How well do first-principles methods describe R-Nb2O5 (C2/m)?

### Highest zone-center phonon (calculated without LO-TO splitting)
| source | value | notes |
|---|---|---|
| r²SCAN+rVV10 | 831 cm⁻¹ | calculated |
| HISS | 861.3 cm⁻¹ | calculated |
| r2SCAN | 826 cm⁻¹ | calculated |
| BLYP | 790.4 cm⁻¹ | calculated |
| PBEsol | 812.7 cm⁻¹ | calculated |
| HSE06 | 842.7 cm⁻¹ | calculated |
| r²SCAN0 | 858 cm⁻¹ | calculated |
| r²SCAN+D3(BJ)-ATM | 830.5 cm⁻¹ | calculated |
| PET-OMat-S (machine-learned potential) | 790.5 cm⁻¹ | calculated |
| r²SCANh | 840 cm⁻¹ | calculated |
| expt. | 995 cm⁻¹ | N, 298 K |

### Volume
| source | value | notes |
|---|---|---|
| PBEsol | 13.9 Å³/atom | calculated |
| r²SCAN+D3(BJ)-ATM | 13.96 Å³/atom | calculated |
| LDA | 13.6 Å³/atom | calculated |
| SevenNet-l3i5 (machine-learned potential) | 14.7 Å³/atom | calculated |
| HSE06 | 13.9 Å³/atom | calculated |
| SevenNet-0 (machine-learned potential) | 14.69 Å³/atom | calculated |
| r²SCAN0 | 13.74 Å³/atom | calculated |
| PET-OMAD-S+D3(BJ) (machine-learned potential) | 13.76 Å³/atom | calculated |
| PET-OMAD-S (machine-learned potential) | 13.93 Å³/atom | calculated |
| r2SCAN | 14.03 Å³/atom | calculated |
| PBE+U | 14.34 Å³/atom | calculated |
| rVV10 | 14.41 Å³/atom | calculated |
| PBE | 14.3 Å³/atom | calculated |
| HISS | 13.71 Å³/atom | calculated |
| expt. | 14.64 Å³/atom | diffraction |